Formula, Space group, Case, Method, Remark, Result, experiment
CsLiBi2O6, R32, -, SevenNet-0+D3(BJ) (machine-learned potential), without LO-TO splitting, top optical phonon 578 cm⁻¹, -
orthorhombic K2PbSnIBr5, "Pmmm, No. 47", -, PBEsol, -, volume 40.3 Å³ per atom, -
Pt4GeSi3, Pm, -, SevenNet-0 (machine-learned potential), -, volume 15.9 Å³ per atom, -
trigonal ordered Ga0.75Al0.25As, "P3m1, No. 156", uniaxial strain ε = +1.2% along [0001], SevenNet-0+D3(BJ) (machine-learned potential), -, "energy relative to the unstrained cell 1.028 meV/atom; uniaxial stress, positive in tension 1.200 GPa", -
tetragonal PaCl4, "I4_1/amd, No. 141", -, LDA, -, net moment 0.20 μB per atom, -
tetragonal W2PtAl5, "P4/mmm, No. 123", -, r2SCAN, -, energy of formation -0.19 eV per atom, -
rhombohedral Tl3AsS3, "R3m, No. 160", +2% (11-20) biaxial strain, PBEsol, -, lowest optical phonon at the zone centre (negative if imaginary) 21.04 cm⁻¹, -
AlB3N4, Imm2, at 3 GPa, PBE+D3(BJ), without LO-TO splitting, top optical phonon 1539 cm⁻¹, -
trigonal Ge7C, "P3m1, No. 156", -, PET-OMat-S (machine-learned potential), -, energy of formation 0.34 eV per atom, -
monoclinic Pd3As2Se2, "C2/m, No. 12", applied [010]–[001] shear of +3.6%, PBEsol, -, density of states within about 0.4 eV of the Fermi level 0.389 states/eV per atom; energy relative to the unstrained cell 0.671 meV/atom; shear stress 0.311 GPa, -
rhombohedral Pb7S6Se, "R3m, No. 160", -, PBE, -, volume 35.9 Å³ per atom, -
tetragonal Ba4BiSb, "I4mm, No. 107", -, LDA, -, volume 40.1 Å³ per atom, -
defect chalcopyrite ZnIn2Se4, -, -, PET-OMAD-S (machine-learned potential), -, volume 26.5 Å³ per atom, volume = 26.60 Å³/atom (diffraction)
Cu2GaAlO4, P-3m1, -, PBE, -, volume 10.8 Å³ per atom, -
tetragonal SrPbTi2O6, "I-42m, No. 121", -, PBE+U, -, calculated smallest direct gap 2.330 eV, -
zinc-blende CdS, F-43m, +3% biaxial strain in the (001) plane, PBE+D4, -, calculated band gap 0.88 eV, "unstrained CdS (cubic, F-43m): band gap = 2.5 eV (direct)"
MnFe2Ni3, Pmma, -, PET-OMat-S (machine-learned potential), without LO-TO splitting, top optical phonon 288 cm⁻¹, -
monoclinic Cu2Al2SbPCl2, "C2, No. 5", -1.6% (100) biaxial strain, PBE, -, volume 25.6 Å³ per atom, -
orthorhombic ordered TiSi0.5Ge0.5, "Pmmm, No. 47", -0.75% (001) biaxial strain, PBEsol, -, longest distance from Si to its first shell of neighbours 2.883 Å; strain normal to the (001) plane 0.885 %, -
trigonal TiTaTe4, "P-3m1, No. 164", -, LDA, -, density of states within about 0.2 eV of the Fermi level 0.592 states/eV per atom, -
tetragonal BaSnO2S, "P4/mmm, No. 123", under 2 GPa pressure, PBE+D3, doubtful, density of states within about 0.2 eV of the Fermi level 0.083 states/eV per atom, -
AlTaO4, C2/m, -, PBEsol, -, calculated smallest direct gap 4.397 eV, -
Ga2PAs, P-4m2, -, HSE06, -, calculated band gap 2.09 eV, "Ga2PAs (alloy, F-43m): band gap = 2.0 eV (300 K)"
monoclinic CoIr3Si4, "Pm, No. 6", -, PBE, -, energy of formation -0.64 eV per atom, -
BaPbTiO4, I4mm, -, PBEsol, -, volume 14.6 Å³ per atom, -
gray As, "R-3m, No. 166", "P = 2 GPa, initial space group C2/m", optB88-vdW, -, volume 22.8 Å³ per atom, "As (R-3m) at ambient pressure: volume = 21.30 Å³/atom (4 K, diffraction)"
rhombohedral Ga5Al2P2As5, "R3m, No. 160", -, GFN1-xTB (tight binding), -, volume 22.9 Å³ per atom, -
cubic PdSe, "Fm-3m, No. 225", -, PBE, -, density of states within about 0.2 eV of the Fermi level 0.570 states/eV per atom; mean Fermi velocity 9.476 10⁵ m/s; shear modulus (Hill average) 26.91 GPa; Young's modulus (Hill average) 74.45 GPa; elastic constant C11 210.6 GPa; elastic constant C12 54.17 GPa, -
monoclinic HfSnS2Se2, "P2/m, No. 10", +0.5% (100) biaxial strain, PBE+D3(BJ), -, volume 24.0 Å³ per atom, -
cubic Mn3ZnN, "Pm-3m, No. 221", -1% (001) biaxial strain, PBEsol, -, "density of states within about 0.2 eV of the Fermi level 0.776 states/eV per atom; spin polarisation near the Fermi level -15.74 %; largest spin moment on one atom 1.159 μB; energy relative to the unstrained cell 4.111 meV/atom; mean in-plane stress, positive in tension -5.813 GPa", "unstrained Mn3ZnN (cubic, Pm-3m): ordered moment = 0.617 μB (for Mn, 4.2 K, Mn I site)"
BaCaW2O8, I-4, -, PBE, doubtful, hole mass (harmonic mean over directions) 2.639 m_e, -
monoclinic Li4MgGeO4, "C2/m, No. 12", -, PBEsol, -, density 3.371 g/cm³; mean distance to the nearest neighbour 1.970 Å; lattice constant a 11.35 Å; lattice constant b 3.023 Å; lattice constant c 5.601 Å; β of the conventional cell 104.8 °, -